{"formula": "CdV₄O₁₁", "sg": "Cmcm, orthorhombic", "xc": "HSE06", "calculated E_g [eV]": 3.65}
{"formula": "HfSnO₄", "sg": "Pmmm, orthorhombic", "xc": "DD-r2SCANH with spin-orbit coupling", "calculated E_g [eV]": 4.87}
{"formula": "BaPdO3", "sg": "P63cm", "xc": "HSE06", "calculated E_g [eV]": 3.43}
{"formula": "Dy₂O₂Se", "sg": "P3̄m1, trigonal", "xc": "DD-r2SCANH", "remark": "4f levels left out", "calculated E_g [eV]": 3.72}
{"formula": "RbRh₅S₈", "sg": "C2/m, monoclinic", "xc": "r2SCAN", "calculated E_g [eV]": 0.68}
{"formula": "monoclinic wolframite scandium niobate", "xc": "HSE06", "calculated E_g [eV]": 5.20, "expt.": "band gap 4.8 eV (monoclinic wolframite-type, powder, UV-vis diffuse reflectance)"}
{"formula": "K₂ZnV₂O₇", "sg": "P4₂/mnm, tetragonal", "xc": "HSE06", "calculated E_g [eV]": 4.92}
{"formula": "Be₅Al₆O₁₄", "sg": "P2₁, monoclinic", "xc": "HSE06", "calculated E_g [eV]": 6.98}
{"formula": "CaZr₂O₂N₂", "sg": "Cmc2₁, orthorhombic", "xc": "HSE06", "calculated E_g [eV]": 2.53}
{"formula": "TlNbS₃", "sg": "Pnma, orthorhombic", "xc": "r2SCAN+rVV10", "calculated E_g [eV]": 0.51}
{"formula": "RbMoF₄", "sg": "P2₁/c, monoclinic", "xc": "HSE06", "calculated E_g [eV]": 4.11}
{"formula": "ErCoH₆", "sg": "R3̄m, rhombohedral", "xc": "r2SCAN", "remark": "4f levels left out", "calculated E_g [eV]": 1.77}